{"formula": "Ag6SiO4(SO4)", "sg": "No. 141", "case": "free carriers (electrons)", "xc": "HSE06 + SOC", "Seebeck coefficient S at T = 600 K and doping concentration 1e+18 cm⁻³ [μV K⁻¹]": -525, "Seebeck coefficient S at T = 600 K and doping concentration 1e+19 cm⁻³ [μV K⁻¹]": -328, "Seebeck coefficient S at T = 600 K and doping concentration 1e+20 cm⁻³ [μV K⁻¹]": -146, "Seebeck coefficient S at T = 600 K and doping concentration 1e+21 cm⁻³ [μV K⁻¹]": -42}
{"formula": "Mg5CdO6", "sg": "No. 12", "xc": "r2SCAN", "static dielectric constant ε_0": 13}
{"formula": "TaGe2 (tantalum digermanide)", "sg": "No. 180", "xc": "r2SCAN", "compressive thermal stress along a per unit temperature rise in a fixed cell at room temperature [MPa/K]": 4.4, "b-axis thermal pressure coefficient at room temperature [MPa/K]": 4.4, "temperature derivative of thermal pressure in the c direction at room temperature [MPa/K]": 5.1}
{"formula": "Sr3Ti2O5F4", "sg": "No. 139", "expt.": "band gap 3.51 eV (powder, 295 K, diffuse reflectance)", "xc": "r2SCAN", "calculated energy band gap [eV]": 2.0}
{"formula": "ScPd5As", "sg": "No. 123", "xc": "r2SCAN", "plasma energy ħω_p [eV]": 3.1, "v_F,rms [×10⁶ m/s]": 0.51, "logarithmic moment ω_ln of the Eliashberg function [meV]": 14, "coupling-weighted RMS phonon energy [meV]": 17, "λ⟨ω²⟩ [meV²]": 50, "phonon energy at 50% of the integrated e-ph coupling strength λ [meV]": 15}
{"formula": "Cu2InAlTe4", "sg": "No. 82", "xc": "r2SCAN+rVV10 and r2SCAN", "C16 [GPa]": 0.2}
{"formula": "Li8SiO6 (octalithium silicate)", "sg": "No. 185", "case": "at 300 K", "xc": "r2SCAN", "cubic anharmonic force as a percentage of the harmonic force at classical thermal displacements": 19, "% of heat-carrying phonon scattering from 4ph processes": 4, "coherence contribution to lattice thermal conductivity in percent": 9}
{"formula": "PrIr2B2", "sg": "No. 70", "xc": "r2SCAN", "Pr RMS displacement per axis at 298 K [Å]": 0.090, "Ir RMS displacement per axis at 298 K [Å]": 0.063, "B RMS displacement per axis at 298 K [Å]": 0.086}
{"formula": "La2Te2S", "sg": "No. 36", "case": "holes", "xc": "HSE06 + SOC", "maximum power factor per unit relaxation time (PF/τ) at room temperature [×10¹⁰ W/(m K² s)]": 6.5, "maximum power factor per unit relaxation time (PF/τ) at 600 K [×10¹⁰ W/(m K² s)]": 15, "maximum power factor per unit relaxation time (PF/τ) at 900 K [×10¹⁰ W/(m K² s)]": 21}
{"formula": "Ba2CrTaO6", "sg": "P63/mmc", "case": "at 300 K", "xc": "r2SCAN+U", "lattice component of thermal conductivity (κ_l) [W m⁻¹ K⁻¹]": 5.8, "isotopically pure lattice thermal conductivity [W m⁻¹ K⁻¹]": 5.9, "lattice thermal conductivity including grain-boundary scattering (100 nm grains) [W m⁻¹ K⁻¹]": 3.8, "lattice thermal diffusivity α_L [mm²/s]": 2.4, "heat capacity at constant volume (C_v) [MJ/(m³ K)]": 2.46, "C_v-weighted anharmonic phonon linewidth as % of frequency": 1.3}
{"formula": "ilmenite-type ZnSnO3", "sg": "R-3", "xc": "r2SCAN", "mean static relative permittivity ε_s": 13.1, "average polar optical phonon (POP) energy [meV]": 65, "average phonon energy ⟨ħω⟩ [meV]": 43}
{"formula": "Ba2ZnUO6", "sg": "Fm-3m", "xc": "r2SCAN + SOC", "intrinsic carrier concentration at 900 K [per cm³]": 1e+17}